Simulation summary

## Ti-Ru-Ni-Al compound TiRuNiAl (P4mm)
GGA-PBEsol results
unit-cell edge length a: 3.038 Å
cell parameter along the c axis: 5.691 Å
volumetric mass density: 7.417 g/cc
mean nearest-neighbour distance: 2.554 Å
minimum nearest-neighbour distance: 2.541 Å

## germanium carbide (P6₃/mmc)
rev-vdW-DF2 results
unit-cell edge length a: 3.226 Å
cell parameter along the c axis: 7.182 Å
volumetric mass density: 4.342 g/cc
mean nearest-neighbour distance: 1.863 Å
average spacing between adjacent layers: 3.591 Å

## Si4GeC3 (P-43m), P substituting for Ge, 1 in 4
GGA-PBE results
unit-cell edge length a: 4.661 Å
average nearest-neighbor distance at the 4-coordinate dopant site: 2.195 Å
relative change in volume per atom: -1.584 %

## La₃ScO₆ (lanthanum scandium oxide) (R3)
GGA-PBEsol results
unit-cell edge length a: 5.946 Å
cell parameter along the c axis: 16.81 Å

## HfTi2N3 (P-3m1), Cl substituting for N (next to 6 Ti), 1 in 12
GGA-PBEsol results
unit-cell edge length a: 3.110 Å
cell parameter along the c axis: 7.534 Å
average nearest-neighbor distance at the 6-coordinate dopant site: 2.406 Å
relative change in volume per atom: 4.871 %

## TaMoS₄ (tantalum molybdenum sulfide) (P6̄m2), (0001) biaxial strain, ε∥ = -1.2%
PBE+D3(BJ) results
unit-cell edge length a: 3.188 Å
cell parameter along the c axis: 12.04 Å

## Li-La-Ga compound LiLaGa₆ (P4/mmm)
GGA-PBEsol results
unit-cell edge length a: 4.292 Å
cell parameter along the c axis: 8.058 Å
volumetric mass density: 6.311 g/cc
mean nearest-neighbour distance: 2.839 Å
average bond length from Ga to its 12 closest atoms: 2.978 Å

## InAlCO (P3m1), Cd-for-In substitution, on 1 of 9 sublattice sites
GGA-PBEsol results
unit-cell edge length a: 3.407 Å
cell parameter along the c axis: 5.438 Å
average nearest-neighbor distance at the 4-coordinate dopant site: 2.275 Å
relative change in volume per atom: -0.045 %

## Ti₂TaNbSi₄ (titanium tantalum niobium silicide) (Pmm2)
GGA-PBE results
unit-cell edge length a: 3.570 Å
lattice constant b: 7.549 Å
cell parameter along the c axis: 4.540 Å
volumetric mass density: 6.541 g/cc
mean nearest-neighbour distance: 2.585 Å
average bond length from Nb to its 12 closest atoms: 2.815 Å

## GeSiO₃ (R3̄)
rev-vdW-DF2 results
unit-cell edge length a: 4.666 Å
cell parameter along the c axis: 19.68 Å
volumetric mass density: 3.993 g/cc
mean nearest-neighbour distance: 1.827 Å
average spacing between adjacent layers: 6.561 Å

## In₃GaP₄ (indium gallium phosphide) (Amm2)
GGA-PBEsol results
unit-cell edge length a: 4.076 Å
lattice constant b: 8.167 Å
cell parameter along the c axis: 11.55 Å

## SnGeSi2O8 (C2), Fe substituting for Ge, 1 in 4
GGA-PBEsol results
unit-cell edge length a: 7.019 Å
lattice constant b: 7.227 Å
cell parameter along the c axis: 7.273 Å
average nearest-neighbor distance at the 4-coordinate dopant site: 1.765 Å
relative change in volume per atom: 0.141 %

## Mg₂CdZnS₄ (magnesium cadmium zinc sulfide) (I4̄2m), Sb-for-Zn substitution, 1-in-4 doping, with +1.2% equibiaxial strain parallel to (001)
GGA-PBE results
unit-cell edge length a: 5.781 Å
cell parameter along the c axis: 11.43 Å
average nearest-neighbor distance at the 4-coordinate dopant site: 2.733 Å
relative change in volume per atom: 3.077 %

## indium metal (Im3̄m)
r²SCAN results
unit-cell edge length a: 3.762 Å
volumetric mass density: 7.159 g/cc
mean nearest-neighbour distance: 3.258 Å
minimum nearest-neighbour distance: 3.258 Å
expt.: In (distorted ccp, I4/mmm): density 7.31 g/cm³

## In₂GaAlSb₄ (indium gallium aluminum antimonide) (Pmm2), Te-for-Sb substitution (next to 2 Al and 2 In), on 1 of 16 sublattice sites
GGA-PBEsol results
unit-cell edge length a: 4.481 Å
lattice constant b: 8.997 Å
cell parameter along the c axis: 6.362 Å
average nearest-neighbor distance at the 4-coordinate dopant site: 2.850 Å
relative change in volume per atom: 1.369 %

## RbKCl₂ (rubidium potassium chloride) (P4/mmm), Sr-for-K substitution, on 1 of 8 sublattice sites
DFT-LDA results
unit-cell edge length a: 4.452 Å
cell parameter along the c axis: 6.305 Å
average nearest-neighbor distance at the 6-coordinate dopant site: 2.894 Å
relative change in volume per atom: 2.366 %

## CoNiSi₄ (cobalt nickel silicide) (P4/mmm)
GGA-PBEsol results
unit-cell edge length a: 3.780 Å
cell parameter along the c axis: 5.312 Å
volumetric mass density: 5.032 g/cc
mean nearest-neighbour distance: 2.302 Å
average bond length from Ni to its 8 closest atoms: 2.322 Å

## HgTl2C2 (P-3m1)
rev-vdW-DF2 results
unit-cell edge length a: 3.559 Å
cell parameter along the c axis: 8.542 Å

## In₄P₃As (I4̄2m), Te-for-P substitution (site 1 of 2), on 1 of 12 sublattice sites
r²SCAN results
unit-cell edge length a: 6.015 Å
cell parameter along the c axis: 12.03 Å
average nearest-neighbor distance at the 4-coordinate dopant site: 2.871 Å
relative change in volume per atom: 3.109 %

## ZnV2O6 (C2)
GGA-PBE results
unit-cell edge length a: 10.23 Å
lattice constant b: 3.656 Å
cell parameter along the c axis: 6.885 Å

## Mg₂GeSiN₄ (Pc), Ga-for-Si substitution, on 1 of 4 sublattice sites
GGA-PBE results
unit-cell edge length a: 5.153 Å
lattice constant b: 6.601 Å
cell parameter along the c axis: 5.489 Å
average nearest-neighbor distance at the 4-coordinate dopant site: 1.949 Å
relative change in volume per atom: 2.096 %

## Ga₂AlN₃ (gallium aluminum nitride) (Imm2), Si-for-Ga substitution, on 1 of 10 sublattice sites
r²SCAN results
unit-cell edge length a: 3.145 Å
lattice constant b: 9.430 Å
cell parameter along the c axis: 4.440 Å
average nearest-neighbor distance at the 4-coordinate dopant site: 1.781 Å
relative change in volume per atom: -0.691 %

## HfTiSi2 (Pmn21), Zr substituting for Hf, 25% Zr
r²SCAN results
unit-cell edge length a: 3.705 Å
lattice constant b: 6.699 Å
cell parameter along the c axis: 5.137 Å
average nearest-neighbor distance at the 7-coordinate dopant site: 2.752 Å
relative change in volume per atom: 0.585 %

## GaAlSbBi (P3m1), Zn-for-Ga substitution, +0.75% biaxial strain in the (0001) plane (indexed on the ordered cell), 1 in 9
GGA-PBE results
unit-cell edge length a: 4.494 Å
cell parameter along the c axis: 7.333 Å
average nearest-neighbor distance at the 4-coordinate dopant site: 2.713 Å
relative change in volume per atom: -0.044 %

## CSi₅ (C2/m)
GGA-PBE results
unit-cell edge length a: 6.204 Å
lattice constant b: 10.93 Å
cell parameter along the c axis: 6.149 Å
β (conventional cell): 108.3 °

## Ni-Fe compound NiFe (P4/mmm)
GGA-PBEsol results
unit-cell edge length a: 2.422 Å
cell parameter along the c axis: 10.97 Å
volumetric mass density: 8.862 g/cc
mean nearest-neighbour distance: 2.422 Å
minimum nearest-neighbour distance: 2.422 Å
expt.: NiFe (tetrataenite, P4/mmm): density 8.275 g/cm³ (calculated from cell)

## ditantalum pentoxide (Cmmm)
DFT-LDA results
unit-cell edge length a: 3.821 Å
lattice constant b: 12.95 Å
cell parameter along the c axis: 3.848 Å

## red copper oxide (Pn3̄m), Mg-for-Cu substitution, on 1 of 16 sublattice sites
r²SCAN results
unit-cell edge length a: 4.287 Å
average nearest-neighbor distance at the 2-coordinate dopant site: 1.914 Å
relative change in volume per atom: 2.056 %

## Ti3Ta3Al2C4 (P3m1), Zr substituting for Ti (site 3 of 3), 1 in 12
r²SCAN results
unit-cell edge length a: 3.115 Å
cell parameter along the c axis: 18.77 Å
average nearest-neighbor distance at the 3-coordinate dopant site: 2.218 Å
relative change in volume per atom: 0.996 %

## rock-salt yttrium(III) phosphide (Fm3̄m)
r²SCAN results
unit-cell edge length a: 5.683 Å
expt.: a = 5.661 Å (X-ray diffraction)

## Ba-Hg compound BaHg (Pm3̄m)
GGA-PBEsol results
unit-cell edge length a: 4.084 Å
expt.: a = 4.133 Å (CsCl type)

## ilmenite nickel titanium trioxide (R3̄)
r²SCAN results
unit-cell edge length a: 5.025 Å
cell parameter along the c axis: 13.73 Å
expt.: a = 5.031, c = 13.788 Å (ilmenite, 298 K)